Calculated properties

Calculations on Tb10Mn13C18 (I-43m) with r²SCAN yield a second-order elastic constant C11 of 307 GPa, a second-order elastic constant C12 of 61.8 GPa and a second-order elastic constant C44 of 84.7 GPa.
With r²SCAN, we obtain for K2ZrAs2O6 (P-3m1) an electron density-of-states effective mass of 2.6 m₀, an effective DOS N_c (T = 300 K) of 1.1e+20 cm⁻³, an energy separation to the next conduction band of 0.48 eV, a hole mass of 1.6 m₀, a hole density-of-states effective mass of 1.6 m₀ and a VB effective density of states at 300 K of 5e+19 cm⁻³.
Calculations on Sc3PtSi3 (C2/m) with r²SCAN yield a L* value of 73, a colour parameter a* of 0.00, a color parameter b* of -1 and a C*_ab of 1.
With r²SCAN, we obtain for Y6As2P3Se (C2/m) an occupied P 3p band centre relative to E_F of -3.00 eV, a n(Se 4p) per atom summed over filled states of 4.7 and an occupied Se 4p band centre relative to E_F of -4.50 eV.
Calculations on KSnSb (P6_3mc) with r²SCAN+rVV10 yield a calculated bandgap energy of 0.58 eV. Experimentally, it has a band gap of 0.54 eV (powder, diffuse reflectance).
Calculations on HgPtO2 (R-3m) with r²SCAN yield a mercury 5d density of states at the Fermi energy per eV per mercury atom of 0.005, a platinum 5d density of states at the Fermi energy per eV per platinum atom of 0.64 and an oxygen 2p density of states at the Fermi energy per eV per oxygen atom of 0.21.
Calculations on Hf2ZrTiN (P4/mmm) with r²SCAN yield a Zr quadrupolar coupling constant C_Q (absolute value) of 13.3 MHz, a highest NQR transition frequency for Zr of 3.98 MHz, a main component V_zz of the EFG tensor at Ti of -7.39 ×10²¹ V/m², an EFG asymmetry parameter η at the Ti site of 0.00, a Ti quadrupolar coupling constant C_Q (absolute value) of 44.1 MHz and a highest NQR transition frequency for Ti of 9.45 MHz.
With r²SCAN+rVV10, we obtain for Na(H3PO4)(HSO4) (P2_1) a hole density-of-states effective mass of 17 m₀, a VB effective density of states at 300 K of 1.7e+21 cm⁻³ and an energy separation between the two highest valence bands of 0.00 eV.
With r²SCAN, we obtain for Gd2GaGe (Amm2) a plasma energy of 3.27 eV, a root-mean-square Fermi velocity of 5.27 ×10⁵ m/s, a ρ_0λ product of 25.1 ×10⁻¹⁶ Ω m², a smallest principal plasma frequency of 2.40 eV, a maximum Drude plasma frequency of 4.39 eV and an electrical resistivity times electron mean free path (ρ·λ) for transport along the best axis of 14.0 ×10⁻¹⁶ Ω m².
With r²SCAN, we obtain for ThPd5Cu2 (I4/mmm) an absorption cross section per unit volume of a small sphere in water from 400 to 700 nm of 14 μm²/μm³ and an absorption cross section per unit volume of a small sphere in water from 700 to 1350 nm of 3.2 μm²/μm³.
With r²SCAN, we obtain for Ba4PtSn (C2/c) a cell volume per atom of 43.2 A^3/atom.
Calculations on Fr3Sb2Br9 (P-3m1) with r²SCAN+rVV10 shifted to the HSE06 gap yield a calculated energy difference ΔE (absorption onset minus band gap) of 0.05 eV, an absorption threshold for vertical transitions at α = 10 μm⁻¹ of 2.77 eV, an α at 589 nm (direct transitions only) of 0.00 per μm and an ideal solar cell efficiency for a 0.5 μm thick absorber with direct absorption only of 12.6 %.
With r²SCAN, we obtain for Sc5Ga2As2 (Cmce) an average Bader volume per Sc atom of 12.1 Å3, an average Bader volume per Ga atom of 28.0 Å3 and an average Bader volume per As atom of 31.7 Å3.
With r²SCAN, we obtain for La2Mg4CuAu (Amm2) a L* value of 86, a colour parameter a* of -1, a color parameter b* of 1 and a C*_ab of 1.
Calculations on Sr3Cu4Zn4 (Immm) with r²SCAN yield an average Bader volume per Sr atom of 19.9 Å3, an average Bader volume per Cu atom of 22.3 Å3 and an average Bader volume per Zn atom of 21.4 Å3.
With r²SCAN, we obtain for Mn6Ga2N (P4/mmm) (remark: metallic, and in good metals electrons carry most of the heat) a bulk-to-shear modulus ratio of 1.46, a P-wave velocity V_P of 5.05 km s⁻¹, a transverse speed of sound of 3.02 km s⁻¹, a v_m of 3.34 km s⁻¹, a Debye temperature θ_D of 417 K and a minimum phonon thermal conductivity of 1.1 W/m·K.
With r²SCAN, we obtain for Hf3Ir2Si3 (Cmcm) a plasma energy of 3.41 eV, a root-mean-square Fermi velocity of 3.77 ×10⁵ m/s, a ρ_0λ product of 17.4 ×10⁻¹⁶ Ω m², a smallest principal plasma frequency of 3.37 eV, a maximum Drude plasma frequency of 3.43 eV and an electrical resistivity times electron mean free path (ρ·λ) for transport along the best axis of 15.8 ×10⁻¹⁶ Ω m².
Calculations on Li2EuGeS4 (I-42m) with r²SCAN yield a bulk modulus B_0 of 45 GPa.
Calculations on Ba2CuFe2F14 (C2/c) with r²SCAN+U yield a volume scaling exponent of the magnetic moment of -0.06 and an incompressibility K of 36.2 GPa.
With r²SCAN+rVV10, we obtain for RbNpPo2 (R-3m) an effective mass of electrons in the (001) plane of 0.52 m₀ and an electron effective mass m_e* along the c direction of 1.1 m₀.
With r²SCAN+rVV10, we obtain for LiGa(NH2)4 (P2_1) a bulk-to-shear modulus ratio of 2.06, a P-wave velocity V_P of 3.67 km s⁻¹, a transverse speed of sound of 1.99 km s⁻¹, a v_m of 2.22 km s⁻¹, a Debye temperature θ_D of 325 K and a minimum phonon thermal conductivity of 1.0 W/m·K.
With r²SCAN, we obtain for YPd7 (Fm-3m) a main component V_zz of the EFG tensor at Y of 0.00 ×10²¹ V/m².
With r²SCAN, we obtain for Sc4NiB14 (P4/mnc) a cell volume per atom of 9.3 A^3/atom.
Calculations on CrNi6Rh (Fmmm) with r²SCAN yield a second-order elastic constant C44 of 141 GPa, a second-order elastic constant C55 of 62.7 GPa and a second-order elastic constant C66 of 143 GPa.